Computed values

With DFT-PBEsol, we obtain for Hf2N in P42/mnm (remark: doubtful: the cell is unstable against strain in DFT) an elastic stiffness c11 of -90.81 GPa, an elastic stiffness c12 of 583.4 GPa, an elastic stiffness c13 of 111.6 GPa, an elastic stiffness c33 of 419.2 GPa and an elastic stiffness c44 of 147.1 GPa.
Calculations on Hf3Mo3CN5 in P3m1 with AM05 (remark: doubtful: it includes the strain energy of another functional's geometry) yield a formation energy from the elements of -1.10 eV atom⁻¹.
Calculations on Li2CdGe in Fm-3m with DFT (r2SCAN) yield a formation energy from the elements of -0.25 eV atom⁻¹.
With GW (G0W0 from PBEsol), we obtain for GaYN2 in P3m1 a calculated energy gap of 1.57 eV.
Calculations on SnGe2Sb2S6 in R3m with MS2 yield a calculated energy gap of 0.00 eV.
With PET-OMAD-S (machine-learned potential), we obtain for ordered In0.5Ga0.375Al0.125N in Pm (+2% equibiaxial strain in (001)) a volume of 13.5 Å³/atom.
Calculations on Cd3MnTe4 in Pmm2 (+4.5% equibiaxial strain in (001)) with DFT (r2SCAN) yield a volume of 35.0 Å³/atom.
As measured, LaOF (P4/nmm) has a volume of 16.32 Å³/atom (diffraction). With DFT-PBE, we obtain for tetragonal LaOF a volume of 16.6 Å³/atom.
Calculations on Ru2CoNiSi8 in P2/m with r2SCAN+rVV10 (remark: doubtful: it includes the strain energy of another functional's geometry) yield a formation energy from the elements of -0.34 eV atom⁻¹.
Calculations on CaRu2ZrO6 in R32 with DFT-PBE yield a magnetic moment per atom of 0.20 μ_B/atom.
With DFT-PBEsol, we obtain for Co6PtNi in P-6m2 (-0.8% strain applied along the [0001] axis) a magnetic moment per atom of 1.36 μ_B/atom.
With DFT (r2SCAN), we obtain for InGa2PAs2 in Imm2 a formation energy from the elements of -0.44 eV atom⁻¹.
Calculations on In6P5As in P3m1 with DFT (r2SCAN) (remark: doubtful: it includes the strain energy of another functional's geometry) yield a formation energy from the elements of -0.37 eV atom⁻¹.
With DFT-PBEsol, we obtain for Al2SeS in Pmn21 a volume of 24.2 Å³/atom.
With r2SCAN0, we obtain for BiBr in C2/m a calculated minimum direct band gap of 2.022 eV.
With DFT-PBE, we obtain for Hf4ZrCoBi9 in P4/n a maximum site-projected spin moment of 0.000 μB.